Within hybrid DFT (HSE06), PbSiGe₂ (space group Pmm2) (-1.5% biaxial strain in the (001) plane) is found to have a calculated band-gap energy of 0.0 eV.

C8H9NSe (space group P-1) (at 1 GPa) was studied in rVV10, where its lowest optical phonon frequency at Γ (imaginary shown as negative) equals 52.73 1/cm.

Within SevenNet-0+D3(BJ) (machine-learned potential), ScInGaAlO₆ (space group R3) is found to have an elastic constant C44 of 66.65 GPa, a ν_VRH of 0.289, a speed of sound (longitudinal, polycrystalline) of 6.710 km s⁻¹, an isotropic aggregate V_S of 3.655 km s⁻¹ and an elastic Debye temperature θ_D of 555.0 K.

Y₂C electride (+5.4% shear strain between [0001] and [11-20]) was studied in hybrid DFT (HSE06), where its DOS within ~0.2 eV of E_F equals 0.473 states/eV per atom and its avg. Fermi velocity v_F equals 3.800 10⁵ m/s.

monoclinic WO₃ (space group P2₁/c) was studied in DFT (PBEsol), where its calculated E_g^dir equals 1.459 eV. Measurements on it find a smallest direct gap of 3.5 eV (direct optical gap, photoelectrochemical).

TaFe4Au (space group F-43m) was studied in MACE-MPA-0 (machine-learned potential), where its mean atomic volume equals 13 Å³/atom.

Hf₂Mn₃Ir (space group R-3m) (spins up-up-down) was studied in MS-B86bl (remark: doubtful: it includes the strain energy of another functional's geometry), where its E − E(FM start) equals -138.4 meV per Mn atom.

Within DFT-LDA, H5NCl2 (space group Imm2) (+3.6% shear strain between [010] and [001]) (remark: doubtful) is found to have a harmonic mean of the directional hole effective masses of 1.957 m₀.

Within BLYP+U+SOC, GdGaO₃ (space group Pm-3m) is found to have a net spin moment of 1.4 μB per atom.

Mg₅ZnSe₃Te₃ (space group P3m1) (-0.75% biaxial strain in the (11-20) plane) was studied in BLYP, where its effective mass of electrons equals 0.17 m₀.

CaRh₂O₆ (space group P-31m) was studied in TM, where its net spin moment equals 0.4 μB per atom.

Within B3PW91, KSbSeTe (space group R3m) is found to have a calculated E_g^dir of 2.252 eV.

Within optB88-vdW, Pb₂H₆Zn (space group P2₁/c) is found to have a lowest optical phonon frequency at Γ (imaginary shown as negative) of -67.33 1/cm.

Within SevenNet-0 (machine-learned potential), V₃C₂ (space group Cmcm) (remark: without LO-TO splitting) is found to have a highest optical phonon frequency at Γ of 594 1/cm.

Within MACE-MPA-0 (machine-learned potential), ScPt₂Si₂ (space group I4/mmm) is found to have a heat of formation of -0.9 eV per atom.

Within DFT-LDA, UCoGa (space group P-62m) is found to have a net spin moment of 0.3 μB per atom. In the lab, UCoGa (P-62m) shows a saturation moment per atom of 0.2167 μB (spontaneous magnetization).